At the PET-OMat-S (machine-learned potential) level, Pd3Ga2 in I4/mmm shows a bulk modulus B_0 of 135 GPa.

At the DFT-HSE06 level, CaZnSi in Cmcm shows a theoretical electronic band gap of 0.00 eV.

In experiments on unstrained MgSiN2 (Pna21), the band gap is 5.6 eV (X-ray emission and absorption). At the M06-SX level, orthorhombic magnesium silicon nitride ((001)-plane biaxial strain: -0.8%) shows a theoretical electronic band gap of 6.06 eV.

At the DFT-HSE06 level, Al3GaSnSb2Te in Cm, no. 8 shows a ΔH_mix relative to Ga4SnSb2Te (I-42m) and Al4SnSb2Te (I-42m) of 0.449 meV atom⁻¹.

According to DFT-PBEsol, Ag2InGaTe4 in I-4 has a lowest optical phonon frequency at Γ (imaginary shown as negative) of 30.68 cm^-1.

According to HISS, CdTa2O6 in C2/m has a theoretical minimum direct energy gap of 6.215 eV.

According to DFT-HSE06, Rb2LiAlF6 in P-3m1, no. 164 has a lowest optical phonon frequency at Γ (imaginary shown as negative) of 32.48 cm^-1.

Experiment gives CaF2 (Fm-3m) a volume of 13.59 Å³/atom (diffraction). At the DFT-r2SCAN level, calcium fluoride in P-62m, no. 189 shows a mean atomic volume of 12.1 Å³/atom.

According to DFT-PBEsol, Ta2NbWRu2 in Cmmm, no. 65 (under an applied pressure of 15 GPa) (remark: without LO-TO splitting) has a top zone-centre optical mode of 266 cm^-1.

At the r2SCAN+D3(BJ) level, bromosilane in Cmc2_1, no. 36 (under an applied pressure of 4 GPa) (remark: without LO-TO splitting) shows a top zone-centre optical mode of 2370 cm^-1.

At the DFT-HSE06 level, thallium gallium disulfide in I4/mcm, no. 140 shows an enthalpy of formation of -0.65 eV/atom.

According to DFT-r2SCAN, Al4Se3STe2 in C2, no. 5 has a mean atomic volume of 26.0 Å³/atom.

According to DFT-r2SCAN, CaAc2O4 in I4/mmm has an electron band mass of 0.52 mₑ.

At the r2SCAN+SOC level, Ga2PN in P4/mmm, no. 123 shows a mean atomic volume of 13.3 Å³/atom.

At the DFT-r2SCAN level, Ag2CuAsTe4 in I-4, no. 82 shows an enthalpy of formation of -0.03 eV/atom.

At the DFT-HSE06 level, Ni3AgN in Pm-3m, no. 221 ((001)-plane biaxial strain: -1.5%) (remark: without LO-TO splitting) shows a top zone-centre optical mode of 586 cm^-1.